First-principles data

Calculations on monoclinic PbBeSiO4 in No. 9 with HSE yield a calculated minimum direct band gap of 5.40 eV.
With HSE, we obtain for BaAg2S2 in P-3m1 a calculated minimum direct band gap of 1.97 eV.
Calculations on rhombohedral ThNF (thorium nitride fluoride) in No. 166 with HSE yield a calculated minimum direct band gap of 3.29 eV. In experiments on it, the band gap is 3.0 eV (approximate experimental value).
With HSE, we obtain for orthorhombic Cs2Ga2As2O7 in No. 44 a calculated minimum direct band gap of 5.02 eV.
With HSE, we obtain for monoclinic In2Sn17 in No. 5 a calculated minimum direct band gap of 1.04 eV.
With rev-vdW-DF2, we obtain for hexagonal BaAs4O6S in No. 191 a calculated minimum direct band gap of 1.78 eV.
With HSE, we obtain for rhombohedral HgCrF8 in No. 148 a calculated minimum direct band gap of 1.33 eV.
Calculations on hexagonal KPbLaCl6 in No. 174 with HSE yield a calculated minimum direct band gap of 5.24 eV.
Calculations on Cs2TlI3 in P-3m1 with r²SCAN yield a calculated minimum direct band gap of 3.69 eV.
With HSE, we obtain for Li3MgZn2Sb3 in Imm2 a calculated minimum direct band gap of 1.60 eV and a ρ of 4.45 g/cm3.
With HSE, we obtain for trigonal CaAg2Te2 in No. 164 a calculated minimum direct band gap of 1.83 eV.
With HSE, we obtain for rhombohedral MgHgO2 in No. 166 a calculated minimum direct band gap of 3.68 eV.
Calculations on rhombohedral AgAsF6 (silver(I) hexafluoroarsenate) in No. 148 (spin-restricted) with r²SCAN yield a calculated minimum direct band gap of 2.90 eV.
With HSE, we obtain for trigonal NaLiZnTe2 in No. 156 a calculated minimum direct band gap of 1.82 eV.
With HSE, we obtain for cubic Rb2TlSbBr6 in No. 225 a calculated minimum direct band gap of 1.67 eV, a ρ of 3.87 g/cm3 and a formation energy with respect to competing phases of 37 meV/atom.
With r2SCAN+rVV10, we obtain for triclinic ThSe2Cl2 in No. 2 a calculated minimum direct band gap of 2.12 eV.
With HSE, we obtain for LuSF in R-3m a calculated minimum direct band gap of 4.46 eV.
With HSE, we obtain for trigonal SrGeTeO6 in No. 149 a calculated minimum direct band gap of 5.43 eV, a ρ of 5.26 g/cm3 and a formation energy with respect to competing phases of -64 meV/atom.
Calculations on orthorhombic LuSeCl in No. 59 with HSE yield a calculated minimum direct band gap of 3.18 eV.
Calculations on CdI2 in P42/nmc with HSE yield a calculated minimum direct band gap of 3.08 eV. As measured, CdI2 (P63mc) has a smallest direct gap of 3.8 eV (at an unstated temperature, by optical reflectivity, on a single crystal).
With HSE, we obtain for rhombohedral AlGeTe3 in No. 148 a calculated minimum direct band gap of 1.83 eV.
Calculations on rhombohedral Rb2Pb2O3 in No. 155 with HSE yield a calculated minimum direct band gap of 2.40 eV, a ρ of 6.00 g/cm3 and a formation energy with respect to competing phases of 20 meV/atom.
With HSE, we obtain for β-YPS in No. 12 a calculated minimum direct band gap of 6.59 eV.
With HSE, we obtain for Na2CaTa2O7 in I4/mmm a calculated minimum direct band gap of 4.13 eV, a ρ of 5.90 g/cm3 and a formation energy with respect to competing phases of 44 meV/atom.